First-principles data

| compound | symmetry | case | method | remark | result | experiment |
|---|---|---|---|---|---|---|
| cubic NbWMo2 | Fm-3m | - | r2SCAN | - | V/N 16 Å3/atom | - |
| tetragonal Pd5Ag2As | I4/mmm | ε_biax = -2.25% in the (110) plane, all other strains zero | PBEsol | - | near-Fermi-level density of states (DOS, window half-width ≈ 0.2 eV) 0.467 states/eV per atom; strain-induced change in total energy 18.39 meV per atom; average in-plane stress (tensile positive) -9.187 GPa | - |
| zinc-blende BeSe | - | - | PBEsol | - | V/N 17 Å3/atom | - |
| orthorhombic Fe2CoPt2Ni3 | Pmmm | - | EAM (force field) | - | minimum optical phonon frequency ω_min at the Γ point (imaginary modes negative) 88.25 cm⁻¹ | - |
| orthorhombic Zr4VMo5Ir2 | Amm2 | - | PBEsol+DMFT | - | largest persistent d-electron local moment in the paramagnet 0.218 μB; maximum instantaneous local moment of a d shell 1.874 μB; ratio of the quasiparticle effective mass to the band mass 1.084 | - |
| tetragonal FeRh7 | I4/mmm | - | HSEsol | - | computed bandgap energy 0.0 eV | - |
| hexagonal Hf6MnAsP | P-6 | non-spin-polarized | optPBE-vdW | - | computed bandgap energy 0.0 eV | - |
| orthorhombic AlPb2NbO6 | Amm2 | - | r2SCAN | doubtful | CBM effective mass 1.23 mₑ | - |
| GdCoPbSi2 | C2 | - | PBEsol | - | V/N 19 Å3/atom | - |
| orthorhombic La2Sc6SbAs7 | Imm2 | - | PBEsol | - | V/N 23 Å3/atom | - |
| rhombohedral Fe8Al3 | R-3m | magnetic ordering: ferromagnetic | r2SCAN | - | net magnetic moment μ 1.8 μB/atom | - |
| monoclinic Rb2KNaCu2As2 | Pm | - | PBEsol | - | hole effective mass (harmonic mean over directions) 1.595 mₑ | - |
| PbSn2S3 | P-3m1 | -0.75% uniaxial strain along [1-100] | r2SCAN | - | V/N 25 Å3/atom | - |
| Sr2CuH6 | P-3m1 | - | SevenNet-0 (machine-learned potential) | - | second-order elastic constant C44 14.83 GPa; Poisson's ratio from the Hill-averaged bulk and shear moduli 0.318; polycrystalline P-wave velocity 4.558 km s⁻¹; isotropic aggregate V_S 2.355 km s⁻¹; Debye temperature derived from elastic moduli 342.5 K | - |
| zinc-blende GaN | - | +0.8% uniaxial deformation along [110] | HSE06+BSE | - | index of refraction at 589 nm (excitons included) 2.566 | unstrained GaN (zincblende, F-43m): refractive index 2.3 (at 1550 nm) |
| rhombohedral ZnInPTe | R3m | - | PBEsol | - | E_f -0.3 eV per atom | - |
| monoclinic Li2Ga2SiS6 | Cc | - | HSE06 | - | V/N 21 Å3/atom | - |
| orthorhombic Ca2TaO3 | Immm | at a pressure of 4 GPa | mBEEF | - | V/N 12 Å3/atom | - |
| rhombohedral In3Al4AsSb6 | R3m | - | PET-OMAD-S (machine-learned potential) | - | minimum optical phonon frequency ω_min at the Γ point (imaginary modes negative) 23.95 cm⁻¹ | - |
| orthorhombic K2TlBr3 | Immm | - | r2SCAN | - | G_VRH 7.86 GPa; Hill Young's modulus E_H 20.45 GPa; Poisson's ratio from the Hill-averaged bulk and shear moduli 0.301; polycrystalline P-wave velocity 2.643 km s⁻¹; isotropic aggregate V_S 1.409 km s⁻¹ | - |
| Cr5Al2CN2 | R-3m | - | MACE-MPA-0 (machine-learned potential) | not the ground state | V/N 10 Å3/atom | - |
| rhombohedral Li7TaO6 | R3 | - | G0W0+BSE | - | ground-state direct-exciton binding energy 1.908 eV; energy of the lowest optically active exciton 5.628 eV; index of refraction at 589 nm (excitons included) 1.875 | - |
| tetragonal K3NbO4 | I-42m | - | HSE06 | - | D_calc 2.598 g/cc; ⟨d_NN⟩ 2.157 Å; cell length a 5.703 Å; c 10.78 Å; ⟨d⟩ from the K site to its 4 NNs 2.674 Å | - |
| cubic MoFeIrGe | F-43m | - | rSCAN | not the ground state | E_f -0.1 eV per atom | - |
| monoclinic C5H8N4O4 | Cc | at a pressure of 6 GPa | r²SCAN+D3(BJ) | - | V/N 8 Å3/atom | C5H8N4O4 (Cc) at ambient pressure: volume 9.56 Å³/atom (293 K, diffraction) |
| trigonal Sr3Ga3Ge2TaO14 | P321 | - | r2SCAN | - | CBM effective mass 0.45 mₑ | - |
| tetragonal Mn3Fe4 | I4/mmm | - | MACE-MPA-0 (machine-learned potential) | - | E_f 0.0 eV per atom | - |
| orthorhombic Sc2MnTeO8 | Cmmm | magnetic ordering: ferromagnetic | r2SCAN | - | cell length a 6.504 Å; lattice parameter b 6.802 Å; c 6.112 Å; D_calc 4.918 g/cc; ⟨d_NN⟩ 1.926 Å | - |
| cubic Li2RhGa | F-43m | - | r2SCAN | without LO-TO splitting | highest phonon wavenumber at q = 0 (without LO–TO splitting) 436 cm⁻¹ | - |
| rhombohedral BaMgZn2 | R3m | - | vdW-DF-cx | - | E_f -0.1 eV per atom | - |
| orthorhombic Ag2ZnCl4 | Aem2 | - | GFN1-xTB (tight binding) | doubtful | hole effective mass (harmonic mean over directions) 5.443 mₑ | - |
| tetragonal LaTaO4 | I41/a | - | PBEsol | doubtful | hole effective mass (harmonic mean over directions) 2.225 mₑ | - |